DFT results

Crystal; Space group; System; observed; Theory; Remark; Result
tetragonal CaYS2; P4/mmm, no. 123; -; -; PBEsol; -; softest optical mode frequency at q = 0 (negative if unstable) 122.1 cm-1
Lu2SiO5; P21/c; Ni substituting for Si, 1 in 4; undoped Lu2SiO5 (C2/c): optical gap = 6.6 eV (8 K); PBEsol+U; -; "calculated max. energy gap near EF 2.047 eV; calculated energy of the lowest unoccupied state relative to the highest occupied state 0.060 eV"
Ba2ZrCrO6; Fm-3m; Mo substituting for Cr, 1 in 4; -; r2SCAN+rVV10; -; substitution energy E_sub -2.1 eV
tetragonal ordered InAs0.5Sb0.5; P-4m2, no. 115; -; -; r2SCAN; -; average volume per atom 32 Å³ per atom
orthorhombic ZrCoGe; Pnma, no. 62; (010) surface plane, 9.7 Å film; -; MACE-MPA-0 (machine-learned potential); -; surface energy 2.1 J/m²
CdP2; Pna21; Co substituting for P (site 2 of 2), 1 in 16; -; PBEsol; -; substitution energy E_sub 2.5 eV
rhombohedral Na2AgSbBr6; R3, no. 146; neutral Na interstitial (Na(i)), 30-atom cell; -; HSE06; -; calculated energy of the lowest unoccupied state relative to the highest occupied state 0.000 eV
triclinic AgIrAu10; P-1, no. 2; -; -; LDA; doubtful: it includes the strain energy of another functional's geometry; ΔEf 0.1 eV atom⁻¹
cubic Fe11Si5; Pm-3m, no. 221; substitutional Cu on the Si site (CuSi) (site 2 of 3), 1 in 10; -; HSE06; -; "electronic density of states near the Fermi level (within about 0.4 eV) 0.347 states/eV per atom; spin polarization near the Fermi level -33.18 %; net spin magnetization integrated over the cell 57.18 μ_B; largest atomic spin magnetic moment 3.070 μ_B"
monoclinic BeAs2; P21/c, no. 14; (100) surface plane, 8.4 Å film; -; PBEsol; -; calculated electronic band gap 1.0 eV
rhombohedral InAl4N2P3; R3m, no. 160; (11-20) surface plane, 5.5 Å film; -; PBEsol; -; valence band maximum below the vacuum level 5.3 eV
tetragonal AgHg2InS4; I-42m, no. 121; -; -; optPBE-vdW; -; calculated energy of the lowest unoccupied state relative to the highest occupied state 0.088 eV
monoclinic Zn6S2SeTe3; Cm, no. 8; neutral Se antisite on the Te site (SeTe) (site 2 of 3), 36-atom cell, from the pure elements; -; PBEsol; -; defect formation energy -0.6 eV
cubic CuAuSn; F-43m, no. 216; neutral Sn antisite on the Au site (SnAu), 24-atom cell, from the pure elements; -; HSE06; doubtful: it includes the strain energy of another functional's geometry; defect formation energy 0.1 eV
CBiO3; R-3m; sheet, 1 layer; -; r2SCAN+rVV10; -; E_vac − E_CBM 2.9 eV
tetragonal HfCoAl5; P4/mmm, no. 123; -; -; HSE06; -; electronic density of states near the Fermi level (within about 0.4 eV) 0.250 states/eV per atom